DFT results

* rhombohedral HeSiO2 (#155): PBE0 net magnetization 0.00 μ_B/atom
* Cs2Ba3Cu2Sb2S10 (C2/m): r²SCAN+rVV10 net magnetization 0.00 μ_B/atom
* trigonal BaCd2Sb2 (#164): DFT (r2SCAN) volume per atom 32.8 Å³/atom
* triclinic Sr2N3 (#1): DFT (r2SCAN) mass density 4.42 g/cm3, energy relative to competing phases 92 meV atom⁻¹, crystal binding energy relative to isolated atoms 4.16 eV/atom
* monoclinic OsS2Br6 (#15): r²SCAN+rVV10 mass density 4.60 g/cm3, energy relative to competing phases 56 meV atom⁻¹, crystal binding energy relative to isolated atoms 2.75 eV/atom
* orthorhombic MnCoGe (#62), double counting: fixed, kelvin: 600: PBEsol+DMFT at 600 K with a fixed double counting, paramagnetic charge gap of the paramagnetic DMFT solution 0.0 eV, largest PM-state long-lived site magnetic moment along one axis calculated with DMFT 3.3 Bohr magnetons, maximum root-mean-square z component of the instantaneous local moment in DMFT 3.47 Bohr magnetons
* LiFe3O6 (R3): PBE+U maximum local magnetic moment 3.76 Bohr magnetons, net magnetization 0.35 T, magnetic energy difference ΔE = E_other − E_FM (lowest-energy other order) -207 meV per magnetic atom
* hexagonal LiCa2Ir3 (#194): DFT (r2SCAN) heat of formation -0.45 eV/atom
* tetragonal CsMn2AsS (#107): r²SCAN+rVV10 net magnetization 0.00 μ_B/atom
* cubic PmMgZn4 (#216): DFT (r2SCAN) mass density 6.58 g/cm3, energy relative to competing phases 87 meV atom⁻¹, DOS(E_F) 0.29 per eV per atom
* Mn6PtAu2 (I4/mmm), double counting: fixed, kelvin: 600: PBEsol+DMFT at 600 K with a fixed double counting DMFT magnetic-ion character of the band-edge states (lesser of the two edge values, 0 if there is no gap or a broad band defines it) 0.0 %
* tetragonal KNaSmNbO5 (#129): hybrid DFT (HSE06) heat of formation -2.76 eV/atom
* monoclinic Ca2YbRuO6 (#14): DFT (r2SCAN) net magnetization 0.00 μ_B/atom
* hexagonal V2SeS (#187): r²SCAN+rVV10 maximum local magnetic moment 2.26 Bohr magnetons, net magnetization 0.00 T, magnetic energy difference ΔE = E_other − E_FM (lowest-energy other order) -309 meV per magnetic atom
* rhombohedral BaSrZr2N4 (#166): DFT (r2SCAN) heat of formation -1.45 eV/atom
* cubic CaIn (#221): DFT (r2SCAN) mass density 4.55 g/cm3, energy relative to competing phases 7 meV atom⁻¹, crystal binding energy relative to isolated atoms 2.82 eV/atom, DOS(E_F) 0.43 per eV per atom
* rhombohedral Na4CrSe2Br3 (#166): r²SCAN+rVV10 heat of formation -1.49 eV/atom
* La2GeBr2 (R-3m): r²SCAN+D4 calculated minimum direct band gap 0.72 eV
* orthorhombic lithium beryllium phosphate (#33): DFT (r2SCAN) volume per atom 9.7 Å³/atom
* hexagonal Sc2Co3Si (#194): DFT-PBE net magnetization 0.00 μ_B/atom
* orthorhombic CaRuB2 (#62): DFT (r2SCAN) net magnetization 0.00 μ_B/atom
* triclinic NaLi3(SO4)2 (#1): hybrid DFT (HSE06) calculated VBM–CBM gap 7.23 eV
* 1T-chromium ditelluride: r²SCAN+rVV10 heat of formation -0.36 eV/atom
* trigonal Cs2ThF6 (#164): hybrid DFT (HSE06) calculated VBM–CBM gap 8.43 eV
* tetragonal Sr2CoGe2O7 (#113): DFT (r2SCAN) heat of formation -2.29 eV/atom
* monoclinic LaAlMo2O6 (#12): DFT (r2SCAN) volume per atom 13.1 Å³/atom
* KMnF4 (R-3): DFT-PBE volume per atom 16.4 Å³/atom [experiment: KMnF4 (P21/c): volume = 14.23 Å³/atom (diffraction)]
* 2H-BaCoO3 (P63/mmc): DFT-PBE volume per atom 13.4 Å³/atom [experiment: BaCoO3 (P-6m2): volume = 13.11 Å³/atom (diffraction)]
* tetragonal perovskite strontium zirconate: DFT (r2SCAN) ε_∞ (r2SCAN) 4.25
* PdGa2S4 (P21/c): HSE06 with spin-orbit coupling ΔE_g (smallest vertical gap minus band gap, HSE06 with SOC) 0.10 eV, HSE06 energy gap without minus with spin-orbit interaction 0.00 eV
* trigonal CaThI4 (#156): r²SCAN+rVV10 first-step mass loss due to I release 32.6 %
* orthorhombic Na4Mn3O8 (#22): r²SCAN+U maximum local magnetic moment 2.72 Bohr magnetons, net magnetization 0.68 T, magnetic energy difference ΔE = E_other − E_FM (lowest-energy other order) 1 meV per magnetic atom